Within r2SCAN+SOC, Nb2BAs in P63/mmc is found to have a volume of 14.9 Å³ per atom. rhombohedral Ge₉C in R3m (-1.6% uniaxial strain along [0001]) was studied in r2SCAN+rVV10, where its volume equals 20.3 Å³ per atom. K2CdSnCl6 in R-3 was studied in PET-OMAD-S (machine-learned potential), where its volume equals 28.8 Å³ per atom. rhombohedral ScAgSeTe in R-3m (at 0.5 GPa) was studied in MACE-MPA-0 (machine-learned potential), where its volume equals 25.1 Å³ per atom. Within BEEF-vdW, hexagonal Ti₄C₂GeZn in P-6m2 is found to have a volume of 13.7 Å³ per atom. D022 MoNi₃ was studied in WC, where its volume equals 11.4 Å³ per atom. In experiments on MoNi3 (Pmmn), the volume is 11.90 Å³/atom (diffraction). hexagonal silver(I) telluride in P6₃/mmc was studied in DFT-HSE06, where its volume equals 25.7 Å³ per atom. When Ag2Te (P21/c) is measured, the volume is 22.61 Å³/atom (diffraction). Within BEEF-vdW, tetragonal ZrRhAu₂ in P4/mmm is found to have a volume of 17.9 Å³ per atom. Ta2NbWRu2 in Cmmm (at 10 GPa) was studied in DFT-PBEsol, where its volume equals 15.3 Å³ per atom. cubic Zr₆PtAg in Pm-3 was studied in r2SCAN+SOC, where its volume equals 20.7 Å³ per atom. Within DFT-r2SCAN, SrCaMg3Ga in R3m is found to have a volume of 27.1 Å³ per atom. Within r2SCAN0, rhombohedral Rb₃ScAl₂Sb₃H₃ in R3 is found to have a volume of 28.1 Å³ per atom. rhombohedral MgHg₂ZnTe₄ in R3m was studied in WC, where its volume equals 33.1 Å³ per atom. Within HISS+SOC, BaCaAg2As2 in C2/m is found to have a volume of 24.9 Å³ per atom. Within PBEsol+D3(BJ), trigonal Li₂BaSe₂ in P-3m1 is found to have a volume of 23.8 Å³ per atom. Within DFT-r2SCAN, ZrAl3-type Pd₃In (-1% uniaxial strain along [001]) is found to have a volume of 16.0 Å³ per atom.